## vanadium monoboride (Pnma, orthorhombic)
TPSS results
remark: doubtful: it includes the strain energy of another functional's geometry
formation energy: -0.89 eV/atom
expt.: VB (Cmcm): formation enthalpy = -33.1 kcal/mol (298 K)

## ScNi (Pm3̄m, cubic)
PBEsol results
formation energy: -0.50 eV/atom
expt.: formation enthalpy = -89.3 kJ/mol (give or take 0.024, by direct synthesis calorimetry)

## HfRu2Cu (P4/mmm)
PET-OMAD-S (machine-learned potential) results
formation energy: -0.23 eV/atom

## CuCNSe (R3m)
HSE06 results
formation energy: 0.20 eV/atom

## TaCr2 (Fd-3m)
MACE-MPA-0 (machine-learned potential) results
formation energy: -0.13 eV/atom
expt.: formation enthalpy = -0.0933 eV/atom (cubic, 298 K)

## MoNi3 (Pm-3m)
PBEsol results
formation energy: 0.08 eV/atom

## Hf2ZrTiSi4 (Pm)
SevenNet-0 (machine-learned potential) results
formation energy: -0.85 eV/atom

## MoWRhCo (Pmmm, orthorhombic), 2 + 2 superlattice
PBEsol results
formation energy: -0.09 eV/atom

## NbVFe (P4/mmm), 1 + 1 superlattice
SevenNet-0 (machine-learned potential) results
formation energy: -0.08 eV/atom

## ZrNi2SiGe (I4mm), 1 + 1 superlattice
PBEsol results
formation energy: -0.77 eV/atom

## D019 Ti3Sn (P63/mmc)
PBEsol results
formation energy: -0.35 eV/atom

## VMoC₂ (P3m1, trigonal), 2 + 2 superlattice
rSCAN results
remark: doubtful: it includes the strain energy of another functional's geometry
formation energy: -0.18 eV/atom